Calculated properties

ε-Mn4N, +1.5% strain along the [001] axis, no transverse cell relaxation by DFT-HSE06 => lowest zone-centre optic mode frequency (negative when imaginary) 186.0 cm⁻¹
RbLaTl2I6 (space group R3, no. 146) by WC => lowest zone-centre optic mode frequency (negative when imaginary) 24.11 cm⁻¹
ScZrN2 (space group C2/m, no. 12) by DFT (LDA) => mean density of states in a window of roughly ±0.4 eV centred on EF 0.231 states/eV per atom
SrTiF6 (space group R-3m, no. 166), -0.75% equibiaxial strain in (0001) by SOGGA => energy difference ΔE with respect to the unstrained lattice 0.995 meV per atom, average of the two in-plane principal stresses (tension taken as positive) -1.080 GPa
K2CdThTe2S2 (space group P2/m, no. 10) by DFT-PBEsol => harmonic average of the effective mass of holes over crystal directions 0.416 mₑ, polycrystalline shear modulus in the Voigt-Reuss-Hill approximation 13.61 GPa, Young's modulus E in the Hill approximation 35.53 GPa, highest zone-center phonon frequency of the computed cell 248.8 cm⁻¹, νH 0.305, longitudinal sound speed in the polycrystalline material 3.134 km/s
Cs2KMoBrF5 (space group I4mm, no. 107) by HSEsol (remark: doubtful: the cell and its end members may not have kept one structure) => excess enthalpy over a mechanical mixture of Fm-3m Cs2KMoBr6 and Fm-3m Cs2KMoF6 38.97 meV per atom
Zn2AsBr (space group I-42d) by PET-MAD-S 1.6 (machine-learned potential) => c44 21.02 GPa, νH 0.315, longitudinal sound speed in the polycrystalline material 3.699 km/s, aggregate shear-wave velocity VS 1.922 km/s, Debye temperature ΘD from the average sound velocity 219.0 K
Cu3ZnGa2 (space group P4/mmm, no. 123) by r²SCAN+SOC (remark: doubtful: it includes the strain energy of another functional's geometry) => ΔHf 0.0 eV per atom
Ca2CuO4 (space group I4/mmm) by PBEsol+DMFT => maximum long-time d-shell magnetic moment in the paramagnetic phase 0.032 Bohr magnetons, maximum equal-time d-shell moment 0.944 Bohr magnetons, ratio of the quasiparticle effective mass to the band mass 1.097
PbCd3SSe3 (space group Pmm2, no. 25) by OFR2 => volume per atom 30 Å³ per atom
NaBrF2 (space group P63/mmc, no. 194) by PET-OMAD-S (machine-learned potential) (remark: without LO-TO splitting) => highest Γ-point phonon frequency 515 cm⁻¹
La2Ir2Ni (space group Immm, no. 71), +3% equibiaxial strain in (001) by DFT-PBEsol => volume per atom 21 Å³ per atom
dhcp Pd (space group P63/mmc) by rMS-RPBEl => mean density of states in a window of roughly ±0.2 eV centred on EF 2.071 states/eV per atom, ⟨vF⟩ 2.486 10⁵ m/s
Cs2AgTlCl5F (space group I4mm, no. 107) by DFT (LDA) (remark: doubtful: it includes the strain energy of another functional's geometry) => excess enthalpy over a mechanical mixture of Fm-3m Cs2AgTlF6 and Fm-3m Cs2AgTlCl6 17.48 meV per atom
PtNi5 (space group P-6m2), on the lattice of CoNi5 by AM05+SOC => net magnetic moment μ 0.6 μ_B/atom
VCr3S6 (space group R-3, no. 148) by DFT-HSE06 (remark: not the ground state) => net magnetic moment μ 1.1 μ_B/atom [expt.: V0.25Cr0.75S1.5 (alloy, R-3): saturation moment per atom 0.092 μB (5 K, SQUID)]
Fe3Si (space group I4/mmm, no. 139) by MVS => mean density of states in a window of roughly ±0.4 eV centred on EF 0.685 states/eV per atom, spin polarization near EF -46.77 %, highest spin moment of any atom 2.662 Bohr magnetons [expt.: Fe3Si (Fm-3m): ordered moment 1.2 μB (for Fe)]
LuGa2AlO6 (space group R-3) by DFT-PBEsol => harmonic average of the effective mass of holes over crystal directions 2.189 mₑ, polycrystalline shear modulus in the Voigt-Reuss-Hill approximation 94.55 GPa, Young's modulus E in the Hill approximation 240.7 GPa, c11 373.2 GPa, c12 142.7 GPa
Co3InN (space group Pm-3m, no. 221), same cell size and shape as Co3PdN by PET-OMat-S (machine-learned potential) (remark: without LO-TO splitting) => highest Γ-point phonon frequency 552 cm⁻¹
ordered Sn0.25Ge0.625Si0.125 (space group P3m1, no. 156), uniaxial strain ε = +1.5% along [0001] by AM05 => theoretical band gap 0.0 eV
ScTi (space group P-6m2, no. 187), m/n superlattice, m = 3, n = 3 by DFT (LDA) => net magnetic moment μ 0.0 μ_B/atom
In3Al2N2As3 (space group R3m, no. 160) by HSE12s => theoretical band gap 0.0 eV
HfRhPdSn (space group F-43m, no. 216) by DFT-PBEsol => mean density of states in a window of roughly ±0.2 eV centred on EF 0.577 states/eV per atom, ⟨vF⟩ 3.991 10⁵ m/s, polarization-averaged intraband plasma energy 3.803 eV, directionally averaged resistivity–mean free path product 14.35 10⁻¹⁶ Ω m²
Pt3Al (space group Fm-3m) by SCAN => mean density of states in a window of roughly ±0.2 eV centred on EF 0.566 states/eV per atom, ⟨vF⟩ 4.303 10⁵ m/s
ordered In0.2Ga0.8P (space group I-4m2, no. 119) by SevenNet-l3i5 (machine-learned potential) => bulk elastic modulus 67 GPa
CaPt3ZnAl (space group P2/m) by DFT-HSE06 => mean density of states in a window of roughly ±0.2 eV centred on EF 0.307 states/eV per atom, polycrystalline shear modulus in the Voigt-Reuss-Hill approximation 53.50 GPa, Young's modulus E in the Hill approximation 141.3 GPa, νH 0.320, longitudinal sound speed in the polycrystalline material 4.247 km/s, aggregate shear-wave velocity VS 2.183 km/s
Cr2Ta2C3 (space group C2/m, no. 12) by SevenNet-l3i5 (machine-learned potential) => bulk elastic modulus 240 GPa
Au10CoNi (space group I4/mmm, no. 139) by AM05 (remark: not the ground state) => net magnetic moment μ 0.2 μ_B/atom
Mg2HgZnS4 (space group I-42m, no. 121) by r²SCAN+rVV10 (remark: doubtful: it includes the strain energy of another functional's geometry) => ΔHf -1.1 eV per atom
MgCd2Zn2O5 (space group R3m, no. 160), +1% equibiaxial strain in (10-10) by SevenNet-0+D3(BJ) (machine-learned potential) => lowest zone-centre optic mode frequency (negative when imaginary) 35.86 cm⁻¹
InGa3N3As (space group Cm, no. 8), +3% equibiaxial strain in (010) by r²SCAN+D3(BJ) => mean density of states in a window of roughly ±0.2 eV centred on EF 0.079 states/eV per atom, energy difference ΔE with respect to the unstrained lattice 21.40 meV per atom, average of the two in-plane principal stresses (tension taken as positive) 7.434 GPa
Cd2Zn2SeTe3 (space group P-4m2, no. 115) by DFT-PBEsol => volume per atom 29 Å³ per atom